| Crystal | Symmetry | Case | Theory | Computed lowest direct bandgap [eV] | experimental value |
|---|---|---|---|---|---|
| monoclinic GeSiN₂O | Cc, No. 9 | - | SCAN0 | 6.550 | - |
| tetragonal ScNbO₄ (scandium niobate) | I4₁/amd, No. 141 | fixed ScVO₄ cell | DFT-HSE06 | 5.292 | unstrained ScNbO4 (monoclinic wolframite-type, P2/c): band gap 4.8 eV (powder, UV-vis diffuse reflectance) |
| cubic ordered RbCl₀.₂₅Br₀.₇₅ | Pm3̄m, No. 221 | - | r²SCAN+SOC | 4.861 | - |
| SrSiN2 | I-42d | - | GW (G0W0@HSE06) | 5.418 | SrSiN2 (P21/c): band gap 4.2 eV (powder, diffuse reflectance) |